First-principles data

crystal	space group	case	method	result	measured
Al2HgS4	P-42m	chlorine substitutional on sulfur, 12.5% Cl doping	PBE	computed largest energy gap near the Fermi level 0.664 eV; computed highest occupied to lowest unoccupied eigenvalue gap 0.000 eV	-
SnTiSi2O8	Immm	-	LDA	computed largest energy gap near the Fermi level 1.697 eV; computed highest occupied to lowest unoccupied eigenvalue gap 1.697 eV	-
Mo2SSe3	P3m1	neutral S-on-Se antisite (site 1 of 3), 24-atom cell	HSE06@PBE	computed largest energy gap near the Fermi level 1.172 eV; computed highest occupied to lowest unoccupied eigenvalue gap 1.172 eV	-
Zn2MgO3	Pmm2	-	HSE06@PBE	computed largest energy gap near the Fermi level 3.034 eV; computed highest occupied to lowest unoccupied eigenvalue gap 3.034 eV	Zn2MgO3 (alloy, P63mc): band gap 3.99 eV (film, optical transmission)
wurtzite ZnTe	P63mc	Ga substituting for Zn, 1 in 18	HSE06	computed largest energy gap near the Fermi level 1.242 eV; computed highest occupied to lowest unoccupied eigenvalue gap 0.000 eV; M_tot per cell 1 Bohr magnetons; largest local spin magnetic moment μ_spin 0.236 Bohr magnetons	ZnTe (P63mc): band gap 2.3 eV (nanostructure, micro-photoluminescence of single nanowires at room temperature)
TiSc2SiO7	Cm	neutral copper in an interstitial position, supercell size: 33 atoms	PBE0	computed largest energy gap near the Fermi level 3.096 eV; computed highest occupied to lowest unoccupied eigenvalue gap 1.275 eV; M_tot per cell 1 Bohr magnetons; largest local spin magnetic moment μ_spin 0.593 Bohr magnetons	-
Al2GaInN4	P-42m	neutral aluminum-on-indium antisite, supercell size: 32 atoms	PBEsol	computed largest energy gap near the Fermi level 2.003 eV; computed highest occupied to lowest unoccupied eigenvalue gap 2.003 eV	-
BiSbSe2Te	-	chlorine substitutional on tellurium in a sheet, 1 of 7 replaced	LDA	computed largest energy gap near the Fermi level 0.841 eV; computed highest occupied to lowest unoccupied eigenvalue gap 0.000 eV	-
ordered Ga0.6Al0.4Sb	Cm	-	PBEsol	computed largest energy gap near the Fermi level 0.252 eV; computed highest occupied to lowest unoccupied eigenvalue gap 0.252 eV	Ga0.6Al0.4Sb (alloy, F-43m): band gap 1.16 eV (300 K, cast ingot, p-type 8.6e17 to 2.8e18 cm-3, optical)
rock-salt lithium chloride	-	sulfur substitutional on chlorine, 1 of 27 replaced	PBE+D4	computed largest energy gap near the Fermi level 5.455 eV; computed highest occupied to lowest unoccupied eigenvalue gap 0.000 eV	undoped LiCl (rock salt, Fm-3m): band gap 9.4 eV (mostly low-temperature values)
rutile SnO2	P42/mnm	under +3% of biaxial strain in the (001) plane	r2SCAN	computed largest energy gap near the Fermi level 1.524 eV; computed highest occupied to lowest unoccupied eigenvalue gap 1.524 eV	unstrained SnO2 (rutile, P42/mnm): band gap 3.6 eV (single crystal)
Sn3GeSi2N8	Pm	-	HSE06@PBE	computed largest energy gap near the Fermi level 2.451 eV; computed highest occupied to lowest unoccupied eigenvalue gap 2.451 eV	-
SrBaH4	P4/mmm	-	LDA	computed largest energy gap near the Fermi level 0.379 eV; computed highest occupied to lowest unoccupied eigenvalue gap 0.379 eV	-
AlIn2N3	P3m1	carbon substitutional on nitrogen (site 6 of 6), 1 of 18 replaced	PBEsol+D3(BJ)	computed largest energy gap near the Fermi level 0.573 eV; computed highest occupied to lowest unoccupied eigenvalue gap 0.000 eV	-
GeSi2N4	Pm	-	HSE06	computed largest energy gap near the Fermi level 5.254 eV; computed highest occupied to lowest unoccupied eigenvalue gap 5.254 eV	-
GaAl3N4	P-43m	neutral N vacancy, 32-atom cell	PBEsol	computed largest energy gap near the Fermi level 2.474 eV; computed highest occupied to lowest unoccupied eigenvalue gap 0.000 eV	Al0.75Ga0.25N (alloy, wurtzite, P63mc): band gap 5.25 eV (film, 300 K, deep-UV photoluminescence)